Simulation summary

## rock-salt InN [Fm-3m]
optB88-vdW results
Hill shear modulus: 97.91 GPa
Young's modulus (Voigt–Reuss–Hill average): 244.3 GPa
C11: 259.7 GPa
C12: 112.0 GPa
C44: 118.2 GPa

## HfZrSn₂O₈ [P422, no. 89]
r2SCAN results
average electron effective mass: 0.47 m₀

## BiSb₅Se₃Te₆, 2D sheet, +1.5% uniaxial strain along the shortest lattice vector
PBEsol results
conduction band minimum below the vacuum level: 4.52 eV

## vacancy-ordered double perovskite rubidium hexachlorostannate(IV), +3% uniaxial deformation along [110]
PBE+D3(BJ) results
remark: doubtful
directional harmonic mean hole mass ⟨1/m_h*⟩⁻¹: 1.520 m₀

## SbB₂As₃ [P3̄m1, no. 164]
MACE-MPA-0 (machine-learned potential) results
remark: doubtful: it includes the strain energy of another functional's geometry
enthalpy of formation: 0.26 eV per atom

## Cr2AlNbSe6 [R3], +0.75% biaxial strain in the (0001) plane
PBEsol results
DOS near E_F (about ±0.2 eV): 0.315 states/eV per atom
spin polarization near the Fermi level: -54.93 %
largest local magnetic moment (spin contribution): 2.676 Bohr magnetons
total energy per atom referenced to zero strain: 0.849 meV atom⁻¹
average in-plane normal stress (+ tensile, − compressive): 0.961 GPa

## Mn₃Ir [P6₃/mmc, no. 194]
PBE results
length of lattice vector a: 5.167 Å
c: 4.040 Å
crystal density: 12.69 g/cm^3
⟨d_NN⟩: 2.459 Å
min. Ir–1NN distance: 2.567 Å
longest Ir–X distance (X = first-shell neighbor): 2.585 Å
experimental value: Mn3Ir (L12 (AuCu3 type), Pm-3m): density 11070 kg/m³

## Si₇C₃Ge₄ [R3m, no. 160]
PBE results
length of lattice vector a: 3.566 Å
c: 62.83 Å
crystal density: 3.767 g/cm^3
⟨d_NN⟩: 2.111 Å

## SnSiO₄ [R3̄m, no. 166]
WC results
remark: doubtful: it includes the strain energy of another functional's geometry
enthalpy of formation: -1.98 eV per atom

## InBP₂ [P4̄m2, no. 115]
HSE06@PBE results
calculated minimum vertical band gap: 1.155 eV

## cubic potassium hexabromostannate(IV), pressure: 2 GPa
LDA results
calculated band gap E_g: 0.55 eV

## Au₂GeO₂ [C2/c, no. 15]
MACE-MPA-0 (machine-learned potential) results
Hill shear modulus: 17.15 GPa
Young's modulus (Voigt–Reuss–Hill average): 46.70 GPa
VRH Poisson's ratio: 0.362
longitudinal sound speed in the polycrystalline material: 2.800 km s⁻¹
v_t (polycrystal): 1.303 km s⁻¹
Θ_D (elastic): 171.9 K

## SnGeSi₂O₈ [Cmm2, no. 35], (100) plane strained biaxially by +1.6%
PBEsol+D3 results
directional harmonic mean hole mass ⟨1/m_h*⟩⁻¹: 1.422 m₀

## Heusler Ni₂MnIn
LDA results
average volume per atom: 12.7 Å³/atom
experimental value: volume 13.96 Å³/atom (diffraction)

## orthorhombic platinum monosilicide [Pnma, no. 62], (001) plane strained biaxially by +3%
PET-OMAD-S (machine-learned potential) results
average volume per atom: 15.3 Å³/atom
experimental value: unstrained PtSi (Pnma): volume 14.95 Å³/atom (diffraction)

## strontium aluminum tantalate [P4/mmm, no. 123], +1% uniaxial deformation along [100]
PBEsol results
average volume per atom: 12.0 Å³/atom

## C15 ScAl₂, (001) plane strained biaxially by +4.5%
WC results
frequency of the lowest Γ-point optical mode (negative values denote imaginary frequencies): 129.8 cm^-1

## Mn3PtN [R-3m], at 8 GPa
r2SCAN results
calculated band gap E_g: 0.00 eV

## MnCuCd₂ [P4/mmm, no. 123], (001) plane strained biaxially by -1.2%
PBE results
DOS near E_F (about ±0.2 eV): 0.620 states/eV per atom
spin polarization near the Fermi level: -50.03 %
largest local magnetic moment (spin contribution): 3.724 Bohr magnetons
average in-plane normal stress (+ tensile, − compressive): -0.203 GPa

## Ti₄Si₃Ge [P2/m, no. 10], (001) plane strained biaxially by -0.5%
PBE results
length of lattice vector a: 4.352 Å
lattice constant b: 3.634 Å
c: 7.624 Å
crystal density: 4.811 g/cm^3
⟨d_NN⟩: 2.620 Å
min. Ge–1NN distance: 2.672 Å

## wurtzite GaP [P63mc], +0.8% uniaxial strain along [11-20]
PBEsol results
remark: doubtful
ε_∞ (isotropic average): 10.42
orientationally averaged refractive index in the long-wavelength limit: 3.227
experimental value: unstrained GaP (F-43m): electronic permittivity 9.11; unstrained GaP (zincblende, F-43m): refractive index 3.452 (about 540-590 nm where possible)

## CaSrSn2O6 [P4/mmm], at 12 GPa
PBEsol results
average electron effective mass: 0.25 m₀

## WMoTe₄, 2D sheet
RPBE results
conduction band minimum below the vacuum level: 3.69 eV

## cubic argentous oxide [Pn3̄m, no. 224]
LDA results
remark: doubtful: the gap is so narrow that the bands may be crossed or inverted
calculated band gap E_g: 0.11 eV
experimental value: band gap 1.2 eV (300 K)

## MgCd₂HgTe₄ [Cm, no. 8], +2.4% uniaxial deformation along [001]
PBE+D3(BJ) results
directional harmonic mean hole mass ⟨1/m_h*⟩⁻¹: 0.178 m₀

## TiPtS₂Se₂ [P3̄m1, no. 164]
PBE+D3(BJ) results
DOS near E_F (about ±0.2 eV): 0.231 states/eV per atom

## NiAs-type VS [P63/mmc]
PBEsol results
average volume per atom: 12.8 Å³/atom
experimental value: volume 14.21 Å³/atom (diffraction)

## CrMoC₂ [R3̄m, no. 166], (0001) plane strained biaxially by -2%
PBE results
average volume per atom: 9.4 Å³/atom

## corundum-type rhodium sesquioxide, (0001) plane strained biaxially by +1%
PET-OMat-S (machine-learned potential) results
frequency of the lowest Γ-point optical mode (negative values denote imaginary frequencies): 185.2 cm^-1

## Ti5RuAlC3 [R3m]
LDA results
DOS near E_F (about ±0.2 eV): 0.432 states/eV per atom

## SrCuPbO₄ [I4mm, no. 107]
SevenNet-l3i5 (machine-learned potential) results
average volume per atom: 13.5 Å³/atom

## Cs₄SnPBr₃ [P6̄m2, no. 187]
PET-MAD-S 1.6 (machine-learned potential) results
average volume per atom: 50.7 Å³/atom